GGA-PBEsol run on Ti2Ga [Cmcm] finished: heat of formation = -0.4 eV/atom [experiment: Ti2Ga (P63/mmc): formation enthalpy -117 kJ/mol (give or take 0.015, by high-temperature direct synthesis calorimetry)]
r²SCAN+rVV10+SOC run on Nb2WS6 [C2/m], sheet, 1 layer (remark: doubtful: it includes the strain energy of another functional's geometry) finished: heat of formation = -1.0 eV/atom
r²SCAN run on ScZr4In5 [P4/mmm] finished: heat of formation = -0.5 eV/atom
AM05 run on ZrTi2N3 [C2/m] (remark: doubtful: it includes the strain energy of another functional's geometry) finished: heat of formation = -1.8 eV/atom
optB86b-vdW run on monoclinic CaPtGe [#14] (remark: doubtful: it includes the strain energy of another functional's geometry) finished: heat of formation = -0.9 eV/atom
GGA-PBEsol run on tetragonal VIr₂Zn [#123] finished: heat of formation = -0.4 eV/atom
r²SCAN+rVV10 run on cubic NaBa₂RuO₆ [#225] (remark: doubtful: it includes the strain energy of another functional's geometry) finished: heat of formation = -2.1 eV/atom
PET-OMat-S (machine-learned potential) run on monoclinic Zr₂Ru₃NiSiGe₂ [#6] finished: heat of formation = -0.6 eV/atom